{"compound": "chalcopyrite magnesium silicon phosphide", "system": "at the r²SCAN equilibrium geometry", "method": "G₀W₀@PBE", "calculated band gap [eV]": 2.17, "experiment": "band gap 2.2 eV"}
{"compound": "CuMnO2", "space_group": "C2/m", "method": "PBE0", "lattice constant a [Å]": 5.679, "lattice constant b [Å]": 2.874, "lattice constant c [Å]": 5.876, "cell angle β [degrees]": 104.11, "experiment": "a = 5.592, b = 2.883, c = 5.892 Å (on the paper's own axes)"}
{"compound": "β-magnesium silicide", "method": "B3LYP", "calculated least direct gap [eV]": 2.93, "experiment": "smallest direct gap 2.17 eV"}
{"compound": "platinum (Pt)", "method": "LAK", "net magnetic moment [μB per atom]": 0.53}
{"compound": "cesium bismuth bromide perovskite", "method": "PBEsol", "lattice constant a [Å]": 7.916, "lattice constant c [Å]": 9.814, "experiment": "a = 7.969, c = 9.858 Å (trigonal (I), 300 K, powder XRD)"}
{"compound": "YAg", "space_group": "Pm-3m", "method": "r2SCAN0", "lattice constant a [Å]": 3.633, "experiment": "a = 3.61 Å (diffraction)"}
{"compound": "cobalt monoboride (CoB)", "space_group": "Pnma", "method": "HSEsol", "calculated band gap [eV]": 0.00, "experiment": "band gap 0 eV (a metal, no gap)"}
{"compound": "chalcopyrite copper aluminum ditelluride", "method": "r2SCAN+D3", "volume [Å³ per atom]": 26.9}